Simulation summary

Experimentally, unstrained PbO (P4/nmm) has a smallest direct gap of 2.84 eV (300 K, optical absorption). At the HSE06+D3 level, massicot (PbO) (uniaxial [001] strain of +1.6%, laterally clamped) shows a calculated E$_g$^dir of 3.476 eV, an E$_{strained}$ − E$_{unstrained}$ of 1.122 meV per atom and a uniaxial stress (tension positive) of 1.460 GPa.
According to r2SCAN, Ge$_3$Si$_4$C$_3$ in R3m, rhombohedral (remark: doubtful) has a near-Fermi-level density of states (DOS, window half-width ≈ 0.2 eV) of 0.124 states/eV per atom.
According to r2SCAN, Co$_5$RuAl$_6$ in Cmmm, orthorhombic (with the lattice vectors of Rh$_5$RuAl$_6$) has a near-Fermi-level density of states (DOS, window half-width ≈ 0.4 eV) of 0.355 states/eV per atom, a polycrystalline shear modulus in the Voigt-Reuss-Hill approximation of 98.20 GPa, a Young's modulus (Voigt–Reuss–Hill average) of 228.8 GPa, a polycrystalline Poisson's ratio ν (Hill average) of 0.165, a longitudinal acoustic velocity (polycrystalline average) of 6.464 km s⁻¹ and a polycrystalline transverse sound velocity of 4.094 km s⁻¹.
At the PBEsol level, CsCdInCl$_6$ in P312, trigonal shows a density of 3.198 g/cc, an average nearest-neighbor distance ⟨d$_{NN}$⟩ of 2.640 Å, a unit-cell edge length a of 6.689 Å, a unit-cell parameter c of 7.676 Å and a mean Cs-site bond distance (CN = 6) of 3.432 Å.